First-principles data

| Crystal | Space group | Method | Remark | Result | experiment |
|---|---|---|---|---|---|
| galaxite (manganese aluminate) | - | r2SCAN | - | bulk elastic modulus 201 GPa | bulk modulus = 200 GPa (single crystal, Brillouin scattering) |
| γ-indium monoselenide | - | r²SCAN+D3 | - | unit-cell edge length a 4.022 angstrom; lattice parameter c 25.306 angstrom | a = 4.002, c = 24.961 Å (γ, single crystal) |
| half-Heusler zirconium nickel tin | - | PET-OMat (a learned potential that was trained on PBE), at its own relaxed structure and not DFT's | - | average volume per atom 19.3 Å³/atom | volume = 18.91 Å³/atom (diffraction) |
| LiNiPO4 | Pnma | MS2 | without LO-TO splitting | top zone-centre optical mode 1127 cm^-1 | - |
| cesium tin(IV) iodide double perovskite | - | PBE+D3 | - | unit-cell edge length a 11.638 angstrom | a = 11.642 Å (cubic K2PtCl6 type, 300 K, powder XRD) |
| pyrite-type platinum diarsenide | - | BEEF-vdW | - | average volume per atom 18.9 Å³/atom | volume = 17.70 Å³/atom (diffraction) |
| jeppeite (K2Ti6O13) | C2/m | r2SCAN | - | formation energy per atom -3.19 eV per atom | - |
| hcp Sc | P63/mmc | PBEsol | - | local spin moment on Sc 0.00 Bohr magnetons | - |
| lanthanum hafnate pyrochlore | - | revPBE | the highest of several | long-wavelength LO phonon frequency ωLO 610 cm^-1 | - |
| W18O49 | P2/m | vdW-DF2 | - | average volume per atom 14.0 Å³/atom | volume = 13.13 Å³/atom (diffraction) |
| tetradymite-type Sb2Te2Se | - | MS2 | - | unit-cell edge length a 4.194 angstrom; lattice parameter c 30.045 angstrom | a = 4.188, c = 29.937 Å (302 K, diffraction) |
| B1 silver chloride | - | revTPSS | - | elastic stiffness constant C33 71.1 GPa; elastic stiffness constant C44 2.3 GPa; elastic stiffness constant C66 2.3 GPa | C44 = 6.25 GPa (NaCl structure, single crystal, 298 K) |